Crystal  Space group  System  measured  Theory  Remark  Result
ScSe2  C2/m  C_i center  -  the study of a defect (r²SCAN, against HSE06's band edges)  -  defect formation energy (DFE) with EF at the center of the band gap, under defect-favoring growth conditions 3.31 eV; midgap interstitial formation energy E_form relative to the elemental phase 3.31 eV
Bi3ScS6  R-3  -  -  the study of doping limits (r²SCAN+rVV10, against HSE06's band edges)  -  EC − EF at the n-type doping limit 0.41 eV; p-type doping limit relative to the valence band maximum 0.62 eV; higher of the two doping limits, each measured into the gap from its band edge 0.62 eV
Y3AlO6  Cmc21  -  -  G0W0@r²SCAN  -  calculated G0W0 band gap 6.77 eV
Ca2MgO3  P-3m1  -  -  HSE06  -  calculated Eg^dir 6.04 eV
Sc2I3  C2/m  -  -  HSE06  -  calculated Eg 0.88 eV
AgMgGaSe3  P21  -  -  HSE06  -  calculated Eg 2.04 eV
CaLa8Sc7O24  P-1  -  -  HSE06  -  formation enthalpy -3.53 eV per atom
YAlC(111) surface  Cmcm  -  -  r2SCAN  -  work function Φ 3.54 eV
Ba6Mg7  R-3m  -  -  r2SCAN  -  theoretical density 3.26 g/cc; signed distance to the hull of all other phases (positive above) 57 meV per atom; cohesion energy 1.88 eV per atom; total density of states (TDOS) at EF 1.10 per eV per atom
tetragonal Na3PS4  P-421c  -  volume = 21.44 Å³/atom (300 K, diffraction)  r2SCAN  -  V/N 21.2 A^3/atom
Ca8Mo15SbO32  C2  -  -  r²SCAN+U  -  theoretical density 5.15 g/cc; signed distance to the hull of all other phases (positive above) 67 meV per atom
Co21In2B6  Fm-3m  -  -  r2SCAN  -  formation enthalpy -0.06 eV per atom
Sr2BiV3O11  P-1  -  -  r2SCAN  -  V/N 14.4 A^3/atom
Y2Ge2O7(001) surface  P21/m  -  -  r²SCAN+rVV10  -  γ_surf 1.15 J/m2
Pd3GeP16F48  R3m  -  -  r²SCAN+rVV10  the magnetic order is undecided  net magnetization 0.03 Bohr magnetons per atom
LiAgO  I4/mmm  neutral V_O center, O-rich  -  HSE06  -  E_f 2.73 eV